At the r2SCAN meta-GGA level, cubic NaNi2 (Fd-3m, No. 227) (remark: doubtful) shows an atomic volume of 14.0 A^3/atom. According to PET-OMat-S (machine-learned potential), Mg5ZnO6 (Cmmm) has an atomic volume of 9.7 A^3/atom. At the DFT (PBEsol) level, AlN (Fm-3m) (+2% biaxial strain in the (111) plane) shows an atomic volume of 8.6 A^3/atom. When unstrained AlN (P63mc) is measured, the volume is 10.43 Å³/atom (diffraction). According to PBE+U, orthorhombic Al9Eu2Ir3 (Cmcm, No. 63) has an atomic volume of 17.6 A^3/atom. According to PBE+D3(BJ), LiInCl4 (R-3m) has an atomic volume of 22.4 A^3/atom. According to DFT (PBEsol), InGa3Al2P6 (P-4m2) has an atomic volume of 21.1 A^3/atom. According to DFT (PBE), Ta2NbN3 (Pmc21) has an atomic volume of 11.6 A^3/atom. According to DFT (PBE), trigonal GaN2Y (P3m1, No. 156) has an atomic volume of 15.2 A^3/atom. At the DFT (PBEsol) level, monoclinic ordered Li2Si0.5Ge0.5O3 (Cm, No. 8) shows an atomic volume of 10.2 A^3/atom. According to PET-MAD-S 1.6+D3(BJ) (machine-learned potential), rhombohedral S2Se4Sn3 (R3, No. 146) (pressure: 0.5 GPa) has an atomic volume of 24.6 A^3/atom. According to SevenNet-l3i5 (machine-learned potential), orthorhombic I6K4Pb (Pbam, No. 55) (+1% axial strain in the [001] direction) has an atomic volume of 44.8 A^3/atom. At the DFT (PBEsol) level, cubic CTi (biaxial ε_∥ = +3%, (111) plane) shows an atomic volume of 10.3 A^3/atom. In experiments on unstrained CTi (Fm-3m), the volume is 10.13 Å³/atom (diffraction). According to DFT (PBEsol), rhombohedral NiSi4V3 (R3, No. 146) has an atomic volume of 12.5 A^3/atom. According to r2SCAN meta-GGA, monoclinic MgO3Si (Cm, No. 8) (pressure: 5 GPa) has an atomic volume of 9.4 A^3/atom. Measurements on MgO3Si (Pbca) at ambient pressure find a volume of 10.40 Å³/atom (diffraction). According to r2SCAN meta-GGA, tetragonal Al6TiW (P4/mmm, No. 123) (biaxial ε_∥ = -2.4%, (001) plane) has an atomic volume of 14.6 A^3/atom. At the PBE+U level, orthorhombic ordered Mg0.25Zn0.75O (Pmm2, No. 25) (+0.8% axial strain in the [100] direction) shows an atomic volume of 11.5 A^3/atom. At the DFT (PBE) level, orthorhombic TaW6 (Fmmm, No. 69) shows an atomic volume of 16.4 A^3/atom. According to DFT (PBEsol), tetragonal O6RuSr2Zr (I4/m, No. 87) has an atomic volume of 12.8 A^3/atom. According to DFT (PBE), tetragonal ClO4ScY2 (P4/mmm, No. 123) has an atomic volume of 16.2 A^3/atom. At the DFT (PBEsol) level, hexagonal N2W (P-6m2, No. 187) (+1% axial strain in the [1-100] direction) shows an atomic volume of 9.5 A^3/atom. Measurements on unstrained N2W (R-3m) find a volume of 13.18 Å³/atom (diffraction). According to PET-MAD-S 1.6 (machine-learned potential), Cs3TiF7 (P4/mbm) (+1.2% biaxial strain in the (001) plane) has an atomic volume of 20.4 A^3/atom. Measurements on unstrained Cs3TiF7 (P4/mbm) find a volume of 20.60 Å³/atom (diffraction). At the WC level, wurtzite CdO (P63mc) shows an atomic volume of 16.1 A^3/atom. Experiment gives CdO (Fm-3m) a volume of 12.94 Å³/atom (diffraction). According to r2SCAN meta-GGA, rock-salt AsEr (remark: not the ground state) has an atomic volume of 24.2 A^3/atom. In experiments on it, the volume is 23.54 Å³/atom (diffraction). At the MACE-MPA-0 (machine-learned potential) level, gray antimony (Sb) (pressure: 1.5 GPa) (remark: doubtful: it relaxed to a cell whose proportions differ from the given one's by over 8%) shows an atomic volume of 31.1 A^3/atom. Experiment gives Sb (R-3m) at ambient pressure a volume of 30.14 Å³/atom (diffraction). At the rev-vdW-DF2 level, CaSnO2 (P4mm) shows an atomic volume of 17.5 A^3/atom. At the DFT (PBE) level, trigonal Hg3Se2Te (P-3m1, No. 164) shows an atomic volume of 25.9 A^3/atom. At the DFT (PBE) level, cubic ordered Al0.75Ga0.25N (Pm-3m, No. 221) shows an atomic volume of 8.8 A^3/atom. According to r2SCAN meta-GGA, orthorhombic ordered YRe2Si0.5Ge0.5C (Amm2, No. 38) (biaxial ε_∥ = -3.6%, (001) plane) has an atomic volume of 15.2 A^3/atom. At the rVV10 level, trigonal BiGeSb3Se7 (P3m1, No. 156) shows an atomic volume of 27.8 A^3/atom. At the PET-OMAD-S (machine-learned potential) level, tetragonal ordered Sn1.5Ge0.5C (I-4m2, No. 119) (+1.5% axial strain in the [110] direction) shows an atomic volume of 19.6 A^3/atom. At the BLYP level, rhombohedral GaInO4Zn (R3m, No. 160) (-2.4% axial strain in the [0001] direction) shows an atomic volume of 12.5 A^3/atom. According to AM05, zinc-blende HgTe has an atomic volume of 35.3 A^3/atom. In experiments on it, the volume is 33.85 Å³/atom (diffraction).